We ran r²SCAN on WMoRhPt in Pmmm and found that its average volume per atom is 14.9 Å³ per atom.

We ran r²SCAN on Sc$_{2}$IrAl$_{8}$ in P4/mmm and found that its average volume per atom is 17.1 Å³ per atom.

When V$_{3}$PdAu in I4mm is calculated with r²SCAN, the average volume per atom is 14.6 Å³ per atom.

We ran r²SCAN on PdPtZn6 in P4/mmm and found that its average volume per atom is 13.9 Å³ per atom.

We ran r²SCAN on L12 ScAl$_{3}$ and found that its average volume per atom is 17.1 Å³ per atom.

When BaBiIO6 in P312 is calculated with r²SCAN, the average volume per atom is 17.5 Å³ per atom.

When Ti5Si3O in P63/mcm is calculated with r²SCAN, the average volume per atom is 13.5 Å³ per atom.

When La$_{2}$CdB$_{10}$O$_{19}$ in C2 is calculated with r²SCAN, the average volume per atom is 10.3 Å³ per atom.

We ran r²SCAN on CaPdGeO$_{5}$ in C2/c and found that its average volume per atom is 12.0 Å³ per atom.

We ran r²SCAN on PdTl$_{2}$ in I4/mcm and found that its average volume per atom is 22.5 Å³ per atom. Experimentally, it has a volume of 21.58 Å³/atom (diffraction).

When CaLa$_{2}$Sn$_{9}$ in P4/mmm is calculated with r²SCAN, the average volume per atom is 27.3 Å³ per atom.

We ran r2SCAN+rVV10 on LiAg$_{5}$Br$_{8}$ in I$\bar{4}$ and found that its average volume per atom is 25.0 Å³ per atom.

When K$_{2}$SrCdBi$_{2}$ in Pmc2$_{1}$ is calculated with r2SCAN+rVV10, the average volume per atom is 34.9 Å³ per atom.

We ran r2SCAN+U on V$_{3}$W(PO$_{4}$)$_{6}$ in P1 and found that its average volume per atom is 13.1 Å³ per atom.

When Ni4Cu3Ga2 in P-3m1 is calculated with r²SCAN, the average volume per atom is 11.4 Å³ per atom.

When Ti$_{5}$Ru$_{4}$Rh in P4/mmm is calculated with r²SCAN, the average volume per atom is 14.5 Å³ per atom.

We ran r²SCAN on Zr5Zn4In in P4/mmm and found that its average volume per atom is 19.1 Å³ per atom.

We ran r²SCAN on Zn2GaAl4 in R-3m and found that its average volume per atom is 15.7 Å³ per atom.

We ran r2SCAN+rVV10 on LaInBr$_{4}$ in R$\bar{3}$m and found that its average volume per atom is 34.2 Å³ per atom.

We ran r2SCAN+U+rVV10 on KTl$_{2}$MnCl$_{6}$ in P$\bar{1}$ and found that its average volume per atom is 28.2 Å³ per atom.

When LaThSe$_{2}$ in R$\bar{3}$m is calculated with r2SCAN+rVV10, the average volume per atom is 26.9 Å³ per atom.

When Sc$_{3}$VC$_{4}$ in Immm is calculated with r²SCAN, the average volume per atom is 11.7 Å³ per atom.

When Li$_{4}$Pa$_{3}$ZrSe$_{8}$ in R$\bar{3}$m is calculated with r²SCAN, the average volume per atom is 22.8 Å³ per atom.

When CaBeAsH in R$\bar{3}$m is calculated with r²SCAN, the average volume per atom is 15.7 Å³ per atom.

When Cs$_{2}$PbCd$_{2}$Te$_{4}$ in C2/m is calculated with r2SCAN+rVV10, the average volume per atom is 38.2 Å³ per atom.

We ran r2SCAN+rVV10 on C$_{3}$H$_{5}$N$_{7}$O$_{5}$ in P2$_{1}$ and found that its average volume per atom is 9.4 Å³ per atom. As measured, it has a volume of 9.74 Å³/atom (90 K, diffraction).

When RhIr$_{8}$ in I4/mmm is calculated with r²SCAN, the average volume per atom is 14.1 Å³ per atom.

When La$_{2}$Pt$_{6}$SiB in I4mm is calculated with r²SCAN, the average volume per atom is 17.9 Å³ per atom.

When LaIr$_{6}$Ge$_{3}$Si in P$\bar{6}$m2 is calculated with r²SCAN, the average volume per atom is 15.7 Å³ per atom.

When Sc$_{6}$Cu$_{5}$Au in Cmmm is calculated with r²SCAN, the average volume per atom is 17.4 Å³ per atom.

We ran r2SCAN+rVV10 on (C$_{6}$H$_{8}$N$_{2}$)(C$_{6}$I$_{2}$F$_{4}$) in P$\bar{1}$ and found that its average volume per atom is 12.2 Å³ per atom. In the lab, it shows a volume of 12.79 Å³/atom (106 K, diffraction).

We ran r2SCAN+rVV10 on NiSnSe$_{4}$ in C2/m and found that its average volume per atom is 22.0 Å³ per atom.